formula & symmetry & case & theory & remark & result & expt. \\
\hline
monoclinic ScGaS$_{2}$Se & P2/m & - & PET-OMat-S (machine-learned potential) & - & ΔE$_{f}$ -0.95 eV per atom & - \\
cubic Rb$_{2}$AgInF$_{6}$ & Fm$\bar{3}$m & - & optB88-vdW & - & CBM effective mass 0.45 m₀ & - \\
LaY2 & P-6m2 & - & PBEsol & - & V/N 32.4 Å³ per atom & - \\
rhombohedral In$_{2}$TeS & R$\bar{3}$m & - & SevenNet-0 (machine-learned potential) & without LO-TO splitting & highest Γ-point phonon frequency 113 cm-1 & - \\
hcp Ir & P63/mmc & +1% biaxial strain in the (0001) plane & r2SCAN & - & unit-cell parameter a 2.763 Å; length of lattice vector c 4.397 Å; crystal density 21.96 g/cm³; mean nearest-neighbor separation 2.716 Å; shortest center-to-vertex distance in the Ir coordination polyhedron 2.716 Å; largest Ir–ligand distance in the first coordination shell 2.763 Å & unstrained Ir (fcc, Fm-3m): density = 22.4 g/cm³ (293 K) \\
orthorhombic CsPbBr3 & Pnma & +2% uniaxial strain along [100] & r2SCAN+rVV10 & - & calculated minimum vertical band gap 3.372 eV & - \\
monoclinic Ga & C2/c & - & PBE & - & V/N 19.2 Å³ per atom & volume = 18.54 Å³/atom (248 K, diffraction) \\
cubic KBaZrNbO$_{6}$ & F$\bar{4}$3m & - & PBEsol & - & ΔE$_{f}$ -3.05 eV per atom & - \\
NbSe$_{2}$ & - & two-dimensional (2D) nanosheet & r2SCAN & - & electronic density of states near the Fermi level (within about 0.2 eV) 0.898 states/eV per atom & - \\
orthorhombic BiSbSe$_{2}$I$_{2}$ & Pmn2$_{1}$ & -2.25% biaxial strain in the (010) plane, other dimensions held & PBE+D3(BJ) & - & calculated E$_{g}$ 1.32 eV & - \\
B2 MnZn & - & - & SCAN & - & electronic density of states near the Fermi level (within about 0.4 eV) 0.382 states/eV per atom; maximum site-projected spin moment 3.868 μB & Mn0.50Zn0.50 (alloy, β1, CsCl type, Pm-3m): ordered moment = 3.4 μB (for Mn, canted, total Mn moment, neutron diffraction) \\
SrN2 & I4/mmm & - & r2SCAN & - & electronic density of states near the Fermi level (within about 0.2 eV) 0.500 states/eV per atom; mean magnitude of the group velocity on the Fermi surface 5.196 10⁵ m/s & - \\
monoclinic Mn$_{2}$Rh$_{2}$SbPb$_{3}$ & Pm & - & MACE-MPA-0 (machine-learned potential) & - & bulk modulus K 66 GPa & - \\
chalcopyrite CuAlS2 & I-42d & +2% uniaxial strain along [001] & LDA & - & V/N 17.8 Å³ per atom & unstrained CuAlS2 (I-42d): volume = 18.38 Å³/atom (diffraction) \\
tetragonal GdRu$_{4}$Ga$_{8}$ & I4/mmm & +3% biaxial strain in the (001) plane, other dimensions held & PBEsol & - & electronic density of states near the Fermi level (within about 0.4 eV) 0.825 states/eV per atom; spin polarisation in the vicinity of the Fermi level -2.75 %; maximum site-projected spin moment 6.783 μB; energy relative to the unstrained structure 27.18 meV/atom; average in-plane stress (σ$_{xx}$ + σ$_{yy}$)/2 (tensile > 0) 8.615 GPa & - \\
NbW2CN2 & P3m1 & at 8 GPa & PBEsol & - & electronic density of states near the Fermi level (within about 0.4 eV) 0.512 states/eV per atom & - \\